Computed values

Zn$_{2}$BeSe$_{2}$Te (P3m1, no. 156), under biaxial strain of +2.25% in the (10$\bar{1}$0) plane
functional: PBEsol+D3
theoretical band gap: 0.34 eV

Ta$_{2}$O$_{5}$ (tantalum(V) oxide) (P$\bar{1}$, no. 2), constrained to the V$_{2}$O$_{5}$ lattice
functional: r2SCAN+D3(BJ)
mean electron mass: 0.87 electron masses

Sr4Al5Sn (Amm2), on the lattice of Sr4Al5Ga
functional: r²SCAN
theoretical band gap: 0.00 eV

Ni$_{3}$Pt$_{3}$FeMn (C2/m, no. 12)
functional: GGA-PBEsol
density of states within about 0.2 eV of the Fermi level: 0.744 states/eV per atom
spin polarisation near the Fermi level: -28.01 %
shear modulus (Hill average): 108.4 GPa
Young's modulus (Hill average): 281.0 GPa
largest spin moment on one atom: 3.418 μB
Poisson's ratio (Hill average): 0.296

WRuIr2O8 (Cmm2), +2% uniaxial strain along [100]
functional: SCAN
density of states within about 0.4 eV of the Fermi level: 0.439 states/eV per atom

LiGaS$_{2}$ (lithium gallium disulfide) (Pmn2$_{1}$, no. 31)
functional: GGA-PBEsol
volume: 20.3 Å³ per atom
measured: LiGaS2 (Pna21): volume 19.90 Å³/atom (diffraction)

SnCuSiP$_{3}$ (Cm, no. 8)
functional: PET-OMat-S (machine-learned potential)
bulk modulus: 74 GPa

Mg2Y2Rh4SnSi3 (C2/m), P-1 order with 46% unlike pairs
functional: r²SCAN
volume: 17.6 Å³ per atom

MoMn$_{5}$Si$_{2}$ (P$\bar{4}$m2, no. 115)
functional: LDA
net moment: 0.00 μB per atom

CoTi$_{2}$ (I4/mmm, no. 139)
functional: HSE
density of states within about 0.2 eV of the Fermi level: 0.550 states/eV per atom
spin polarisation near the Fermi level: 13.96 %
largest spin moment on one atom: 1.659 μB

SnGe$_{3}$SSe$_{3}$ (I4mm, no. 107)
functional: BLYP
energy of formation: -0.24 eV per atom

Fe$_{3}$CrTe$_{4}$ (P$\bar{4}$3m, no. 215), -3% biaxial strain parallel to (001), zero out-of-plane strain
functional: LDA
net moment: 0.83 μB per atom

FeWB$_{2}$ (Pnma, no. 62), uniaxial strain ∥ [001]: +2%
functional: PET-OMat-S (machine-learned potential)
energy relative to the unstrained cell: 3.531 meV/atom
uniaxial stress, positive in tension: 5.476 GPa

AlAuS$_{2}$ (P4$_{2}$/m, no. 84)
functional: HSE
density: 4.063 g/cm³
mean distance to the nearest neighbour: 2.288 Å
lattice constant a: 6.263 Å
lattice constant c: 6.003 Å

C$_{2}$H$_{8}$N$_{4}$O$_{3}$ (P2$_{1}$/c, no. 14), pressure: 2 GPa
functional: optB86b-vdW
remark: doubtful
mean electron mass: 2.22 electron masses

Pt$_{5}$Yb (P6/mmm, no. 191), uniaxial strain ∥ [0001]: +0.8%
functional: r²SCAN
energy relative to the unstrained cell: 1.047 meV/atom
uniaxial stress, positive in tension: 2.539 GPa

Hf4RuRh (P4/mmm)
functional: GGA-PBEsol
density of states within about 0.2 eV of the Fermi level: 0.743 states/eV per atom

Ga$_{2}$InTeSe$_{2}$, 2D sheet
functional: r²SCAN
hole mass (harmonic mean over directions): 0.256 m_e

Zn$_{4}$ScZr (P6$_{3}$mc, no. 186)
functional: r²SCAN
bulk modulus: 103 GPa

SiO$_{2}$ (silicon(IV) oxide) (I4$_{1}$/amd, no. 141), relaxed from anatase
functional: RS-DDH
theoretical band gap: 9.92 eV
measured: SiO2 (amorphous, fused silica): band gap 9.0 eV (298 K)

PbSb$_{2}$O$_{6}$ (lead metaantimonate) (Pmma, no. 51)
functional: r²SCAN
remark: doubtful
theoretical smallest direct gap: 2.937 eV

Al$_{8}$Cu (I4/mmm, no. 139)
functional: HSE12s
elastic constant C33: 150.9 GPa
elastic constant C44: 46.62 GPa
Poisson's ratio (Hill average): 0.276
longitudinal speed of sound in a polycrystal: 6.765 km/s
transverse speed of sound in a polycrystal: 3.760 km/s
elastic Debye temperature: 497.4 K

W$_{3}$Ta$_{5}$ (R32, no. 155), uniaxial strain ∥ [0001]: +2%
functional: optB88-vdW
density of states within about 0.2 eV of the Fermi level: 1.102 states/eV per atom

Sn3Mg2Se2Te3 (Immm), +0.75% biaxial strain in the (001) plane
functional: r²SCAN
energy relative to the unstrained cell: 0.938 meV/atom
mean in-plane stress, positive in tension: 0.729 GPa